First-principles data

Compound; Space group; Method; Volume [Å³ per atom]; expt.
rock-salt LiBr; Fm-3m; vdW-DF3-opt2; 20.0; volume = 20.81 Å³/atom (diffraction)
brucite Mg(OH)2; -; BEEF-vdW; 9.2; volume = 8.15 Å³/atom (diffraction)